Mn₄Mo₃O₁₃ (I4̄2m) was studied in PBE, where its largest atom-resolved magnetic moment equals 3.75 Bohr magnetons, its volume magnetization μ_0M equals 0.00 T and its E(lowest non-FM order) − E(FM) equals -92 meV per magnetic atom.

Sm5CuPb3 (P63/mcm) was studied in r2SCAN (remark: 4f moments left out; the magnetic order is undecided), where its largest atom-resolved magnetic moment equals 0.25 Bohr magnetons, its volume magnetization μ_0M equals 0.07 T, its Fermi-level spin polarization magnitude equals 4 % and its E(lowest non-FM order) − E(FM) equals 0.0 meV per magnetic atom.

Cu₄NiSi₂S₇ (C2) was studied in PBE, where its largest atom-resolved magnetic moment equals 0.90 Bohr magnetons, its volume magnetization μ_0M equals 0.00 T, its Fermi-level spin polarization magnitude equals 0.0 % and its E(lowest non-FM order) − E(FM) equals -13 meV per magnetic atom.

Within HSE06, BaPbCu₂O₄ (I4mm) is found to have a largest atom-resolved magnetic moment of 0.66 Bohr magnetons and a volume magnetization μ_0M of 0.00 T.

Within r2SCAN+U, ferric phosphate (FePO₄) (I4̄) is found to have a largest atom-resolved magnetic moment of 3.86 Bohr magnetons, a volume magnetization μ_0M of 0.00 T and an E(lowest non-FM order) − E(FM) of -14.8 meV per magnetic atom. When FePO4 (Pnma) is measured, the ordered moment is 4.15 μB (for Fe, at 2 K, by neutron diffraction, on a powder).

CrNiRh (P4/mmm) was studied in r2SCAN (remark: the magnetic order is undecided), where its largest atom-resolved magnetic moment equals 2.78 Bohr magnetons, its volume magnetization μ_0M equals 0.51 T and its Fermi-level spin polarization magnitude equals 19 %.

Within r2SCAN+U, BiFeF₆ (R3̄) is found to have a largest atom-resolved magnetic moment of 4.10 Bohr magnetons, a volume magnetization μ_0M of 0.00 T and an E(lowest non-FM order) − E(FM) of -5.8 meV per magnetic atom.

Sr2NiRuO6 (I4/m) was studied in r2SCAN (remark: the magnetic order is undecided), where its largest atom-resolved magnetic moment equals 1.55 Bohr magnetons, its volume magnetization μ_0M equals 0.39 T, its Fermi-level spin polarization magnitude equals 100 % and its E(lowest non-FM order) − E(FM) equals 8 meV per magnetic atom.

Within r2SCAN, MnRhGe (Ima2) is found to have a largest atom-resolved magnetic moment of 3.93 Bohr magnetons and a Fermi-level spin polarization magnitude of 36 %.

Within r2SCAN+U, LiMnVO₄ (I2₁2₁2₁) is found to have a largest atom-resolved magnetic moment of 4.02 Bohr magnetons, a volume magnetization μ_0M of 0.00 T and an E(lowest non-FM order) − E(FM) of -4 meV per magnetic atom.

Within r2SCAN, K₂MnSe₂ (Ibam) is found to have a largest atom-resolved magnetic moment of 4.18 Bohr magnetons, a volume magnetization μ_0M of 0.00 T and an E(lowest non-FM order) − E(FM) of -159 meV per magnetic atom.

Within r2SCAN, CoNi2In3 (Cmmm) is found to have a largest atom-resolved magnetic moment of 1.76 Bohr magnetons, a volume magnetization μ_0M of 0.25 T, a Fermi-level spin polarization magnitude of 46 % and an E(lowest non-FM order) − E(FM) of 5 meV per magnetic atom.